## Cd5ZnTe2S2Se2 (Cm, #8)
LDA results
remark: doubtful: it includes the strain energy of another functional's geometry
formation energy: -0.48 eV/atom

## Rb2ZnGeTe4 (I-42m, #121)
PBEsol results
remark: without LO-TO splitting
highest zone-center phonon: 228 cm-1

## Sr2AgAl (Amm2, #38)
r²SCAN+D3(BJ) results
density of states within about 0.2 eV of the Fermi level: 0.792 states/eV per atom
mean Fermi velocity: 4.140 10⁵ m/s

## TiWMo2Si8 (P4/mmm)
HSE06 results
volume: 13.4 Å³/atom

## Li3CeBi2 (P-3m1), +1.5% biaxial strain in the (10-10) plane
PET-OMat-S (machine-learned potential) results
lowest optical phonon at the zone centre (negative if imaginary): 59.07 cm⁻¹

## Bi2S3 (C2/m, #12)
LDA results
lowest optical phonon at the zone centre (negative if imaginary): 47.53 cm⁻¹

## Tl3VSe3S (R3m)
r²SCAN results
mean electronic relative permittivity: 7.906
long-wavelength refractive index (mean over directions): 2.812

## AlB2-type NbB2
r²SCAN results
formation energy: -0.76 eV/atom
observed: formation enthalpy = -0.8671 eV/atom (298 K)

## ordered CdSnAs0.5Sb1.5 (C2, #5)
SevenNet-l3i5 (machine-learned potential) results
lowest optical phonon at the zone centre (negative if imaginary): 28.73 cm⁻¹

## GaBAs2 (P-4m2, #115)
PET-OMAD-S+D3(BJ) (machine-learned potential) results
volume: 17.3 Å³/atom

## α-CdP2
TASK results
theoretical band gap: 2.16 eV
observed: CdP2 (P43212): band gap = 2.02 eV (single crystal, 293 K)

## VRuCo2 (P4/mmm, #123)
r²SCAN results
volume: 11.5 Å³/atom

## ScCu5 (F-43m, #216)
HSE06 results
remark: without LO-TO splitting
highest zone-center phonon: 327 cm-1

## Ru2GeAl (P4/mmm, #123)
HSE06 results
elastic constant C13: 132.1 GPa
elastic constant C33: 444.2 GPa
elastic constant C44: 87.34 GPa
Poisson's ratio (Hill average): 0.291
longitudinal speed of sound in a polycrystal: 6.462 km/s
transverse speed of sound in a polycrystal: 3.505 km/s

## ZrNbRu2 (P4/mmm, #123)
r²SCAN results
volume: 16.5 Å³/atom

## GaAl2B2N5 (Imm2, #44)
LDA results
theoretical band gap: 2.73 eV

## InVO4-III
SCAN+rVV10 results
volume: 13.4 Å³/atom
observed: volume = 13.53 Å³/atom (diffraction)

## Cs2MgCl4 (I4/mmm)
BLYP+D3(BJ) results
formation energy: -2.34 eV/atom

## Al3As2Sb (I-4m2, #119)
mTASK results
remark: doubtful
electron effective mass: 0.34 m_e

## RhAl3S6 (R-3, #148)
r²SCAN results
static dielectric constant: 15.6

## Mg3S2Se (Cc, #9)
HSE06 results
lattice constant a: 7.051 Å
lattice constant b: 12.22 Å
lattice constant c: 7.046 Å
density: 2.506 g/cm³
mean distance to the nearest neighbour: 2.471 Å
β of the conventional cell: 109.4 °

## Sr2PdH4 (I4/mmm, #139), cell parameters taken from Ca2PdH4
HSE06 results
theoretical band gap: 1.46 eV

## MgZrNi2 (Fm-3m, #225)
EAM (force field) results
volume: 16.0 Å³/atom

## Sn2ZrS2Se4 (P-3m1, #164), cell parameters taken from Sn2TiS2Se4
LDA results
theoretical smallest direct gap: 0.658 eV